First-principles data

Compound	Symmetry	Case	Theory	Remark	Result	lab value
cubic Sc3BSn	Pm-3m	fixed Sc3BPb cell	BLYP	-	lowest optical phonon at the zone centre (negative if imaginary) 108.8 cm⁻¹	-
tetragonal KLaHf2O6	P4/mmm	-	LDA	-	density 7.894 g/cm³; mean distance to the nearest neighbour 2.181 Å; lattice constant a 4.030 Å; lattice constant c 8.171 Å; mean distance from the Hf site to its 6 nearest neighbours 2.038 Å	-
orthorhombic ordered Si0.5Ge0.5	Imm2	-0.8% [100] uniaxial strain	GFN1-xTB (tight binding)	doubtful: the gap is so narrow that the bands may be inverted	hole mass (harmonic mean over directions) 0.191 m_e	-
tetragonal TaSbO5	I4mm	-	GGA-PBE	-	formation energy -1.7 eV per atom	-
As2O2BrI	P4mm	-	PBE+D3	without LO-TO splitting	highest zone-center phonon frequency 459 cm⁻¹	-
trigonal SrScGeH	P3m1	fixed SrAlGeH cell	GGA-PBEsol	-	elastic constant C11 116.8 GPa; elastic constant C12 74.54 GPa; elastic constant C13 69.57 GPa; elastic constant C33 10.43 GPa; elastic constant C44 38.66 GPa	-
rhombohedral BaSnCl4	R-3m	-	WC	doubtful: it includes the strain energy of another functional's geometry	formation energy -1.8 eV per atom	-
Ti4AlN3 MAX phase	-	+2.4% [11-20] uniaxial strain	GGA-PBE	-	energy relative to the unstrained cell 6.677 meV/atom; uniaxial stress, positive in tension 8.019 GPa	-
rhombohedral InPO3	R32	-	GGA-PBE	-	volume 12 Å³ per atom	-
WVS3Se	P3m1	+1% uniaxial strain along [11-20]	LDA	-	net magnetic moment 0.1 μB per atom	-
rhombohedral ordered ScIn0.5Al0.5O3	R3	+1% isotropic strain within the (0001) plane	GGA-PBEsol	-	volume 11 Å³ per atom	-
zinc-blende GaP	F-43m	-	r²SCAN	-	bulk modulus 90 GPa	bulk modulus = 88.7 GPa (zincblende)
rhombohedral CdBe3SSe3	R3m	-	WC	-	theoretical smallest direct gap 2.530 eV	-
tetragonal LiAgIn2S4	I-4	-	GGA-PBEsol	-	mean electron effective mass 0.18 electron masses	-
wurtzite gallium monoarsenide	-	-	GW (G0W0@LDA)	-	theoretical band gap 0.9 eV	GaAs (phase not stated): band gap = 1.42 eV (298 K, direct, intrinsic)
cubic Li3Ag	Fm-3m	-	GGA-PBE	-	density of states within about 0.2 eV of the Fermi level 0.393 states/eV per atom; mean Fermi velocity 7.296 10⁵ m/s	-
H2PbFe2As2O10	C2/m	-	GGA-PBE	-	density of states within about 0.4 eV of the Fermi level 0.265 states/eV per atom; spin polarisation near the Fermi level -18.49 %; largest spin moment on one atom 3.859 μB	-
PdTe2	P-3m1	+2% biaxial strain in the (0001) plane	RPBE	-	volume 27 Å³ per atom	unstrained PdTe2 (P-3m1): volume = 23.90 Å³/atom (113 K, diffraction)
Li2TaNbO6	C2/m	-1.2% uniaxial strain along [100]	GGA-PBEsol	-	hole mass (harmonic mean over directions) 1.440 m_e; energy relative to the unstrained cell 1.111 meV/atom; uniaxial stress, positive in tension -2.117 GPa	-
tetragonal TaSbSe5	I4mm	-	GGA-PBE	-	density of states within about 0.2 eV of the Fermi level 0.450 states/eV per atom	-
TaNb3As2N2	Cm	-	GGA-PBEsol	-	volume 14 Å³ per atom	-
Hf2ZrTi2N5	Imm2	+3% biaxial strain in the (001) plane	revTPSS	-	density of states within about 0.2 eV of the Fermi level 0.376 states/eV per atom	-
orthorhombic Ti2VWSi8	C222	ε_biax = -3% in the (001) plane, all other strains zero	r²SCAN	-	mean distance to the nearest neighbour 2.436 Å; shortest distance from W to its first shell of neighbours 2.511 Å; longest distance from W to its first shell of neighbours 2.700 Å	-
trigonal TiMo2CN2	P-3m1	fixed TiNb2CN2 cell	WC	-	density of states within about 0.2 eV of the Fermi level 0.542 states/eV per atom	-
rhombohedral HfSiC2	R3m	-	HSE06@PBE	-	theoretical smallest direct gap 2.152 eV	-
orthorhombic titanium orthosilicate	Pnc2	-	RPBE	-	hole mass (harmonic mean over directions) 1.521 m_e	-
rhombohedral LuZnFeO4	R3m	-	GGA-PBEsol	-	net magnetic moment 0.4 μB per atom	-
tetragonal GeBiSbS4	I-4m2	-	r²SCAN	-	formation energy -0.2 eV per atom	-
orthorhombic MnFe3	Cmmm	-	MEAM (force field)	-	shear modulus (Hill average) 46.88 GPa; Young's modulus (Hill average) 128.4 GPa; Poisson's ratio (Hill average) 0.369; longitudinal speed of sound in a polycrystal 5.404 km/s; transverse speed of sound in a polycrystal 2.460 km/s; elastic Debye temperature 361.4 K	-
cubic zirconium monoarsenide	F-43m	-	GGA-PBEsol	-	volume 27 Å³ per atom	ZrAs (P63/mmc): volume = 20.16 Å³/atom (diffraction)
cubic FeNi	Pm-3m	-	GGA-PBE	doubtful	mean Fermi velocity 2.457 10⁵ m/s	-
tetragonal Na3Ag3O2I2	P-4m2	ε_biax = +2% in the (001) plane, all other strains zero	GGA-PBEsol	-	mean electron effective mass 0.23 electron masses	-